Ta2Ir8Si (P4/mmm) by DFT (r2SCAN) → volume 14.8 Å³ per atom
Cu9Sb3BTe12 (R3) by DFT (r2SCAN) → formation energy -0.07 eV per atom
CaNi2In2 (C2/m), (40-1) surface, no spin by DFT (r2SCAN) → surface energy 0.90 J/m²
Li2SrSiO4 (I-42m), ion: Cu, by: interstitial, directions: 1 by a search for hops corrected in HSE06 (with a learned potential, which alone relaxed some or all structures) → migration barrier for interstitial Cu along the easiest path, by HSE06 0.99 eV
Be3B7N7Te3 (P-1), H_i by the study of a defect in DD-RSH-CAM (with r²SCAN+rVV10's lattice and size correction) → defect's donor level by DD-RSH-CAM, below the conduction-band bottom 1.96 eV, defect's acceptor level by DD-RSH-CAM, above the valence-band top 1.10 eV, defect's deepest level by DD-RSH-CAM, from the nearer band edge 1.10 eV, formation energy of interstitial H⁺ at the valence-band top, from H2 gas, by DD-RSH-CAM 1.12 eV
TaPt7 (P4/mmm), (211) facet by DFT (r2SCAN) → surface energy 2.16 J/m²
β-PbO by HSE06+D3 → volume 18.5 Å³ per atom; vs experimental value: volume 19.08 Å³/atom (diffraction)
TaC (P63/mmc), (10-10) surface by DFT (r2SCAN) → surface energy 2.28 J/m²; vs experimental value: TaC (phase not stated): mean surface energy 1.29 J/m² (1373 K)
montroseite VO(OH) by DFT (r2SCAN) → volume 8.7 Å³ per atom
RbHgF3 (P6_3cm) by hybrid DFT (HSE06) → magnetic moment 0.00 μB per atom
La3NdSi4O5N6 (P2_13) by DFT (r2SCAN) → volume 14.2 Å³ per atom
kusachiite (Bi2CuO4) by DFT (r2SCAN) → largest atomic moment 0.62 μB, magnetisation 0.00 T, lead of parallel spins over the best other order -11 meV per magnetic atom; vs experimental value: ordered moment 0.63 μB (for Cu, very low temperature)
La7Ni4Sb3Te6 (P31m) by r²SCAN+rVV10 → shear modulus 21 GPa, Young's modulus 55 GPa
Zn4Po3Se (I-42m), elements: metals by DFT (r2SCAN) → energy of the cheapest swap of two unlike atoms 3.96 eV
RbGd2H2O2 (P6_3/mmc), (0001) facet, same facet, different termination by DFT (r2SCAN) → surface energy 0.57 J/m²
K12(AsO5)(AsO4)3 (P1) by r²SCAN+rVV10 → bulk modulus 33 GPa
Mn4Ir5Au3Al2 (P4mm) by DFT (r2SCAN) → formation energy -0.50 eV per atom
Ni3Zn (Pm-3m), (221) surface by DFT (r2SCAN) → work function 4.60 eV
ZrOsP (P-62m) by DFT (r2SCAN) → magnetic moment 0.00 μB per atom
MgB2O4 (I-4), (110) facet by DFT (r2SCAN) → surface energy 0.99 J/m²
Mg3W4Se4S4Cl6 (P1) by r²SCAN+rVV10 → magnetic moment 0.00 μB per atom
Sc3Ni2Si3 (Cmcm) by DFT (r2SCAN) → density 4.48 g/cm³, energy above competing phases -4 meV/atom, cohesive energy 5.32 eV/atom, states at Fermi level 0.31 per eV per atom
AcSi (Cmcm) by DFT (r2SCAN) → volume 28.9 Å³ per atom
CrRhO3 (R-3) by hybrid DFT (HSE06) → computed least direct gap 3.55 eV, density 6.71 g/cm³, energy above competing phases 26 meV/atom
ordered Sn0.1Si0.9 (Cc) by DFT (r2SCAN) → volume 21.4 Å³ per atom
Ba17Hf18N36 (P4mm), H_i by DFT (r2SCAN) → binding energy of one added H atom 2.00 eV, volume that one added H atom takes up -1.2 Å³
K2AgTaTe2Se2 (Fdd2) by r²SCAN+rVV10 → density 4.79 g/cm³, energy above competing phases 45 meV/atom, cohesive energy 3.83 eV/atom
MoGaAl (Cmcm) by r²SCAN+rVV10 → bulk modulus 163 GPa
Ta3MoC4 (Pm-3m) by DFT (r2SCAN) → shear modulus 218 GPa, Young's modulus 538 GPa
NiAsP (Cc) by hybrid DFT (HSE06) → computed least direct gap 1.50 eV, computed band gap with spin-orbit coupling 1.18 eV
YIF2 (P-3m1) by r²SCAN+rVV10 → density 5.05 g/cm³, energy above competing phases 128 meV/atom, cohesive energy 5.33 eV/atom
Ag2HgSiSe2S2 (C2) by NEVPT2 → energy of Co²⁺'s ⁴T1(F) band 0.69 eV, energy of Co²⁺'s ⁴T1(P) band 2.33 eV